Crystal  Space group  Case  Theory  Remark  Result  experiment
LiO  C2/m  at p = 1.5 GPa  DFT (PBEsol)  -  lattice parameter along the a axis 5.594 Å; unit cell dimension b 3.473 Å; c lattice constant 3.867 Å; density ρ 2.202 g cm⁻³; average nearest-neighbor distance 1.723 Å; shortest Li–X distance (X in the first shell) 1.942 Å  LiO (P63/mmc) at ambient pressure: density 2.31 g/cm³
D019 MoCo3  P63/mmc  -  HISS  doubtful  atomic volume 13.5 Å^3/atom  volume 11.69 Å³/atom (diffraction)
Ba4Nb2O9  P63/m  -  r2SCAN meta-GGA  -  ΔH_f -3.15 eV per atom  -
LaCuSe2  R-3m  -  HSE06 hybrid DFT  -  calculated min. direct gap 3.414 eV  -
Cd₂SnGeAs₄  I4̄  -  DFT-LDA  -  atomic volume 25.9 Å^3/atom  -
Sr₂Ge  Fm3̄m  -  PET-OMAD-S (machine-learned potential)  -  ΔH_f -0.53 eV per atom  -
GaGeAs  R3̄m  constrained to the GaGeSb lattice  DFT (PBEsol)  -  calculated band-gap energy 0.00 eV  -
TiCrNiAl  F4̄3m  -  PBEsol+DMFT  -  largest long-lived d-shell local moment in the paramagnetic state 2.276 μ_B; maximum equal-time d-shell moment 2.834 μ_B  -
InAlN2  P3m1  -  LAK  -  electron band mass 0.19 m₀  -
La₂ZnAl₃  R3̄m  -  HISS  -  calculated band-gap energy 0.00 eV  -
CoCuSn₄  P4/mmm  -  HSE03  -  lowest zone-center optical phonon frequency (negative if imaginary) 68.00 cm^-1  -
BaAl₂Ga₂  I4/mmm  constrained to the BaAl₂Sn₂ lattice  DFT (PBEsol)  -  density of states within about 0.2 eV of the Fermi energy 0.464 states/eV per atom; intraband plasma frequency ω_p (isotropic average) 4.375 eV; ab-plane unscreened plasma frequency 5.023 eV; c-axis Drude plasma frequency 2.639 eV; (ρλ)_avg over directions 18.11 10⁻¹⁶ Ω m²; (ρλ)_ab 14.08 10⁻¹⁶ Ω m²  -
NaIrF₆  R3̄  uniaxially strained by +1.5% along [11̄00]  DFT (PBEsol)  -  net magnetic moment μ 0.25 μB per atom  -
BaBi2S4  R-3m  -  B3LYP  -  calculated band-gap energy 2.14 eV  -
MgZn₂WO₆  R3  -  DFT (PBEsol)  -  K_0 152 GPa  -
TiGe  Cmcm  -  optB88-vdW  -  density of states within about 0.2 eV of the Fermi energy 0.571 states/eV per atom; mean Fermi velocity ⟨v_F⟩ 2.716 10⁵ m/s  -
La₂YSn  P4/mmm  -  DFT-LDA  -  density of states within about 0.2 eV of the Fermi energy 1.335 states/eV per atom; mean Fermi velocity ⟨v_F⟩ 2.896 10⁵ m/s  -
HgMoF₆  R3̄m  -  r2SCAN meta-GGA  -  lowest zone-center optical phonon frequency (negative if imaginary) 27.24 cm^-1  -
YAu₃P  P4mm  -  PET-OMat-S (machine-learned potential)  without LO-TO splitting  highest phonon wavenumber at q = 0 (without LO–TO splitting) 280 cm^-1  -
CaPd₂P₄  I4/mmm  -  RPA@r2SCAN  -  ΔH_f -0.52 eV per atom  -
Rh₃Al₅  Fmm2  -  r2SCAN meta-GGA  -  density ρ 6.466 g cm⁻³; average nearest-neighbor distance 2.501 Å; lattice parameter along the a axis 5.799 Å; unit cell dimension b 7.155 Å; c lattice constant 10.98 Å; average Rh-site bond length (12 nearest neighbors) 2.731 Å  -
In₄GeP₂S  I4̄2m  -  r2SCAN meta-GGA  -  density ρ 4.857 g cm⁻³; average nearest-neighbor distance 2.580 Å; lattice parameter along the a axis 5.953 Å; c lattice constant 12.08 Å; average P-site bond length (4 nearest neighbors) 2.569 Å  -
AgPtPd₂  P4/mmm  -  r2SCAN meta-GGA  doubtful  density of states within about 0.2 eV of the Fermi energy 0.958 states/eV per atom; mean Fermi velocity ⟨v_F⟩ 3.470 10⁵ m/s  -
LiCaAs  P6̄m2  -  PBE0@PBE  -  calculated band-gap energy 1.51 eV  -
MoSbBi  I4/mmm  -  DFT-LDA  -  density of states within about 0.2 eV of the Fermi energy 0.556 states/eV per atom  -
Ir₂MgAl  P4/mmm  -  DFT (PBEsol)  -  ΔH_f -0.65 eV per atom  -
Sr₂LuBiO₆  C2/m  -  r2SCAN+D3(BJ)-ATM  -  calculated band-gap energy 2.40 eV  -
K₂AuBr₂Cl₂  Cmmm  -  HSE06 hybrid DFT  -  lowest zone-center optical phonon frequency (negative if imaginary) 42.70 cm^-1  -
Ag₇Sn  Fm3̄m  (111)-plane biaxial strain: +0.5%  DFT-LDA  -  atomic volume 16.8 Å^3/atom  -
TaW₂N₃  R32  -  DFT (PBEsol)  -  (ρλ)_ab 7.347 10⁻¹⁶ Ω m²; (ρλ)_c 6.765 10⁻¹⁶ Ω m²; Poisson's ratio ν_H in the Hill approximation 0.277; longitudinal sound speed in the polycrystalline material 6.446 km s⁻¹; polycrystalline transverse sound velocity 3.581 km s⁻¹; Debye temperature derived from elastic moduli 546.9 K  -
Ca3Nb2O8  C2/m  -  r2SCAN meta-GGA  doubtful  hole eff. mass (directional harmonic avg.) 2.472 m₀  -
ZrSe2  R-3m  -  DD-PBE0  -  calculated min. direct gap 1.546 eV  ZrSe2 (P-3m1): smallest direct gap 1.61 eV